With MACE-MPA-0 (machine-learned potential), we obtain for WNi4 (space group I4/mmm) a formation energy per atom of 0.06 eV atom⁻¹.
With optB86b-vdW, we obtain for Rb₄PI (space group R-3m, #166) (remark: doubtful: it includes the strain energy of another functional's geometry) a formation energy per atom of -0.73 eV atom⁻¹.
Calculations on KNa2Sc3Se6 (space group Cm) with LDA (remark: doubtful) yield a conduction-band effective mass of 0.73 mₑ.
With SCAN+rVV10, we obtain for AuAgTi₄Zr₆ (space group I4/mmm, #139) a N(E) within ~0.4 eV of EF of 1.089 states/eV per atom.
With HSE06+BSE, we obtain for ordered Si₀.₂₅Ge₀.₇₅O₂ (space group P1, #1) a binding energy of the lowest Q = 0 exciton of 1.286 eV, an energy of the first bright exciton of 5.093 eV and a 589 nm refractive index with excitonic contributions included of 1.654.
With evGW0@r2SCAN, we obtain for Mg₂OS (space group Cm, #8) a theoretical energy band gap of 4.40 eV.
As measured, Si (Fd-3m) has a volume of 20.02 Å³/atom (diffraction). Calculations on silicon-I with PBEsol yield a volume of 20.1 Å^3/atom.
With PET-OMAD-S (machine-learned potential), we obtain for Rb₄CsI₂Cl₃ (space group Immm, #71) a volume of 41.6 Å^3/atom.
Calculations on ScInRb₂S₄ (space group P2/m, #10) with mBEEF yield a formation energy per atom of -1.46 eV atom⁻¹.
With PET-OMat-S (machine-learned potential), we obtain for BeCu2GeTe3Se (space group P1) a S-wave velocity of the polycrystalline material of 2.173 km/s and an elastic-constant Debye temperature TD of 247.6 K.
Calculations on CrTiN₂ (space group P4/mmm, #123) with BEEF-vdW (remark: doubtful: the cell and its end members may not have kept one structure) yield a mixing energy relative to TiN and CrN in the Fm-3m structure of -46.14 meV atom⁻¹.
As measured, unstrained Mg3BN3 (P63/mmc) has a volume of 12.46 Å³/atom (diffraction). Calculations on magnesium boron nitride (Mg₃BN₃) (space group P4/mmm, #123) (ε_biax = +1% in the (001) plane) with LDA yield a volume of 10.7 Å^3/atom.